{"formula": "orthorhombic MoCrO6", "sg": "Amm2, orthorhombic", "case": "(001)-plane biaxial strain: +1.2%", "xc": "PET-OMAD-S (machine-learned potential)", "volume [Å³ per atom]": 13.9}
{"formula": "CuO", "sg": "P42/mmc", "xc": "LDA", "volume [Å³ per atom]": 10.3, "expt.": "CuO (C2/c): volume 9.85 Å³/atom (diffraction)"}
{"formula": "hexagonal Nb4AlC3", "sg": "P63/mmc, hexagonal", "case": "uniaxial [1-100] strain of +1.5%", "xc": "PET-OMat-S (machine-learned potential)", "volume [Å³ per atom]": 13.3}
{"formula": "clinopyroxene CaMgSi2O6", "case": "(001)-plane biaxial strain: +1%", "xc": "rigid-ion Morse (force field)", "volume [Å³ per atom]": 11.5, "expt.": "unstrained CaMgSi2O6 (C2/c): volume 10.98 Å³/atom (diffraction)"}
{"formula": "trigonal MnCoPI", "sg": "P3m1, trigonal", "xc": "PET-OMat-S (machine-learned potential)", "volume [Å³ per atom]": 18.0}
{"formula": "monoclinic Mo4SSe6Te", "sg": "Pm, monoclinic", "xc": "GFN1-xTB (tight binding)", "remark": "doubtful: it relaxed to a cell whose proportions differ from the given one's by over 8%", "volume [Å³ per atom]": 19.8}
{"formula": "GeSSe", "sg": "P2/m", "xc": "optB88-vdW", "volume [Å³ per atom]": 22.1}
{"formula": "tetragonal YGaAl2N4", "sg": "P-42m, tetragonal", "xc": "PBEsol", "volume [Å³ per atom]": 12.4}
{"formula": "cubic K2SeBr6", "sg": "Fm-3m, cubic", "xc": "PBE+D3(BJ)", "volume [Å³ per atom]": 31.2, "expt.": "volume 30.91 Å³/atom (diffraction)"}
{"formula": "trigonal In3GaN4", "sg": "P3m1, trigonal", "case": "(10-10)-plane biaxial strain: +1.2%", "xc": "vdW-DF-cx", "volume [Å³ per atom]": 15.1}
{"formula": "ferroelectric LiNbO3", "case": "(0001)-plane biaxial strain: +0.75%", "xc": "MACE-MPA-0 (machine-learned potential)", "volume [Å³ per atom]": 11.3, "expt.": "unstrained LiNbO3 (R3c): volume 10.62 Å³/atom (300 K, diffraction)"}
{"formula": "tetragonal Nb2S5", "sg": "I4/mmm, tetragonal", "xc": "PET-OMAD-S (machine-learned potential)", "volume [Å³ per atom]": 33.7}
{"formula": "B2 MnHg", "xc": "MACE-MPA-0 (machine-learned potential)", "volume [Å³ per atom]": 18.3, "expt.": "volume 18.21 Å³/atom (diffraction)"}
{"formula": "TbSmFe", "sg": "P21/c", "xc": "PBE", "volume [Å³ per atom]": 24.2}
{"formula": "tetragonal Mn2Sb", "sg": "P4/nmm, tetragonal", "xc": "PBEsol", "remark": "not the ground state", "volume [Å³ per atom]": 15.5, "expt.": "volume 18.17 Å³/atom (diffraction)"}
{"formula": "monoclinic InGaAl2N4", "sg": "Pm, monoclinic", "xc": "PBEsol", "volume [Å³ per atom]": 11.9}